{"formula": "GaNbO4", "sg": "C2/m", "case": "+3% biaxial strain in the (010) plane", "xc": "r2SCAN meta-GGA", "remark": "without LO-TO splitting", "highest-frequency Γ mode without LO–TO splitting [cm^-1]": 873}
{"formula": "Ga1 In1 Li2 O4", "sg": "I-4, tetragonal", "case": "at p = 12 GPa", "xc": "PET-OMat-S+D3(BJ) (machine-learned potential)", "remark": "without LO-TO splitting", "highest-frequency Γ mode without LO–TO splitting [cm^-1]": 671}
{"formula": "O6 Pb2 Sc1 Ta1", "sg": "Amm2, orthorhombic", "expt.": "O6 Pb2 Sc1 Ta1 (Fm-3m): highest zone-centre phonon 830 cm⁻¹ (Raman scattering)", "xc": "DFT (PBEsol)", "remark": "without LO-TO splitting", "highest-frequency Γ mode without LO–TO splitting [cm^-1]": 745}
{"formula": "RbAlTe2", "sg": "I4/mcm", "xc": "SG4", "remark": "without LO-TO splitting", "highest-frequency Γ mode without LO–TO splitting [cm^-1]": 337}
{"formula": "CuCd2Zn3O6", "sg": "R3", "xc": "PET-OMat-S (machine-learned potential)", "remark": "without LO-TO splitting", "highest-frequency Γ mode without LO–TO splitting [cm^-1]": 495}
{"formula": "Ba1 Cu3 O4", "sg": "Cmmm, orthorhombic", "case": "+4.5% [001] uniaxial strain, lateral dimensions fixed", "xc": "r2SCAN meta-GGA", "remark": "without LO-TO splitting", "highest-frequency Γ mode without LO–TO splitting [cm^-1]": 593}
{"formula": "Al3 Ga2 Zr1", "sg": "P-4m2, tetragonal", "xc": "HISS", "remark": "without LO-TO splitting", "highest-frequency Γ mode without LO–TO splitting [cm^-1]": 349}
{"formula": "Ba1 O3 Pb2", "sg": "Immm, orthorhombic", "xc": "HSE06 hybrid DFT", "remark": "without LO-TO splitting", "highest-frequency Γ mode without LO–TO splitting [cm^-1]": 309}
{"formula": "Mo3 Nb1", "sg": "Fm-3m, cubic", "xc": "rev-vdW-DF2", "remark": "without LO-TO splitting", "highest-frequency Γ mode without LO–TO splitting [cm^-1]": 244}
{"formula": "D022 VAl3", "sg": "I4/mmm", "case": "+1.6% uniaxial strain along [100], other dimensions held", "xc": "MACE-MPA-0 (machine-learned potential)", "remark": "without LO-TO splitting", "highest-frequency Γ mode without LO–TO splitting [cm^-1]": 316}
{"formula": "MgSiO3", "sg": "Ibam", "expt.": "MgSiO3 (R-3): highest zone-centre phonon 802 cm⁻¹ (powder, 293 K, Raman spectroscopy)", "xc": "MACE-MPA-0 (machine-learned potential)", "remark": "without LO-TO splitting", "highest-frequency Γ mode without LO–TO splitting [cm^-1]": 1074}
{"formula": "Cd1 Se2 Zn1", "sg": "Pmn21, orthorhombic", "xc": "r2SCAN meta-GGA", "remark": "without LO-TO splitting", "highest-frequency Γ mode without LO–TO splitting [cm^-1]": 212}
{"formula": "Ge1 Lu4 O14 Si3", "sg": "Pm, monoclinic", "xc": "MACE-MPA-0 (machine-learned potential)", "remark": "without LO-TO splitting", "highest-frequency Γ mode without LO–TO splitting [cm^-1]": 999}
{"formula": "α′-CoFe", "case": "(111)-plane biaxial strain: -3%", "xc": "DFT (PBEsol)", "remark": "without LO-TO splitting", "highest-frequency Γ mode without LO–TO splitting [cm^-1]": 283}
{"formula": "Ge1 Si2 Ta2 V1", "sg": "Cmmm, orthorhombic", "xc": "PET-MAD-S 1.6 (machine-learned potential)", "remark": "without LO-TO splitting", "highest-frequency Γ mode without LO–TO splitting [cm^-1]": 397}
{"formula": "zinc-blende HgTe", "case": "-0.5% strain applied along the [110] axis", "expt.": "HgTe (zinc blende, F-43m): highest zone-centre phonon 116 cm⁻¹ (film, 1.5 K, resonant Raman scattering)", "xc": "r2SCAN meta-GGA", "remark": "without LO-TO splitting", "highest-frequency Γ mode without LO–TO splitting [cm^-1]": 102}
{"formula": "Pb6 S1 Se5", "sg": "C2/m, monoclinic", "case": "ε_biax = +1% in the (100) plane, all other strains zero", "xc": "DFT (PBEsol)", "remark": "without LO-TO splitting", "highest-frequency Γ mode without LO–TO splitting [cm^-1]": 162}
{"formula": "Au3Al", "sg": "P4/mmm", "xc": "r2SCAN meta-GGA", "remark": "without LO-TO splitting", "highest-frequency Γ mode without LO–TO splitting [cm^-1]": 160}
{"formula": "Ru1 Ti4", "sg": "I4/m, tetragonal", "xc": "DFT (PBEsol)", "remark": "without LO-TO splitting", "highest-frequency Γ mode without LO–TO splitting [cm^-1]": 288}
{"formula": "rutile GeO2", "sg": "P42/mnm", "case": "+1% uniaxial strain along [110]", "expt.": "unstrained GeO2 (rutile-type, P42/mnm): highest zone-centre phonon 873 cm⁻¹ (300 K, micro-Raman spectroscopy)", "xc": "r2SCAN meta-GGA", "remark": "without LO-TO splitting", "highest-frequency Γ mode without LO–TO splitting [cm^-1]": 845}
{"formula": "In1 Na3 P2", "sg": "Ibam, orthorhombic", "case": "(001)-plane biaxial strain: -3%", "xc": "DFT (PBEsol)", "remark": "without LO-TO splitting", "highest-frequency Γ mode without LO–TO splitting [cm^-1]": 292}
{"formula": "Zr4AsC2S", "sg": "P-6m2", "xc": "DFT (PBEsol)", "remark": "without LO-TO splitting", "highest-frequency Γ mode without LO–TO splitting [cm^-1]": 554}
{"formula": "Li3NbSeTe3", "sg": "R3m", "xc": "DFT (PBEsol)", "remark": "without LO-TO splitting", "highest-frequency Γ mode without LO–TO splitting [cm^-1]": 311}
{"formula": "MgZn2Cl6", "sg": "C2/m", "xc": "PET-OMat-S+D3(BJ) (machine-learned potential)", "remark": "without LO-TO splitting", "highest-frequency Γ mode without LO–TO splitting [cm^-1]": 331}
{"formula": "As1 Ni1 Ti1", "sg": "P63/mmc, hexagonal", "xc": "HSE12s", "remark": "without LO-TO splitting", "highest-frequency Γ mode without LO–TO splitting [cm^-1]": 295}
{"formula": "Hg4 Se2 Te3 Zn1", "sg": "R3m, rhombohedral", "xc": "SG4", "remark": "without LO-TO splitting", "highest-frequency Γ mode without LO–TO splitting [cm^-1]": 176}
{"formula": "Li2 Na1 Rh3 Sn3 Zr3", "sg": "Imm2, orthorhombic", "case": "at p = 9 GPa", "xc": "DFT (PBEsol)", "remark": "without LO-TO splitting", "highest-frequency Γ mode without LO–TO splitting [cm^-1]": 425}
{"formula": "C1 Hf2", "sg": "P-3m1, trigonal", "xc": "BEEF-vdW", "remark": "without LO-TO splitting", "highest-frequency Γ mode without LO–TO splitting [cm^-1]": 555}
{"formula": "KNa2AuSe2", "sg": "Pnnm", "xc": "r2SCAN meta-GGA", "remark": "without LO-TO splitting", "highest-frequency Γ mode without LO–TO splitting [cm^-1]": 234}
{"formula": "CdZn5S5Se", "sg": "P3m1", "xc": "PET-MAD-S 1.6 (machine-learned potential)", "remark": "without LO-TO splitting", "highest-frequency Γ mode without LO–TO splitting [cm^-1]": 348}
{"formula": "S7 Se1 Sn3 Zr1", "sg": "P3m1, trigonal", "xc": "rVV10", "remark": "without LO-TO splitting", "highest-frequency Γ mode without LO–TO splitting [cm^-1]": 328}
{"formula": "Au4 Br1 Cl1 Rb6", "sg": "I4/mmm, tetragonal", "xc": "HSE06 hybrid DFT", "remark": "without LO-TO splitting", "highest-frequency Γ mode without LO–TO splitting [cm^-1]": 105}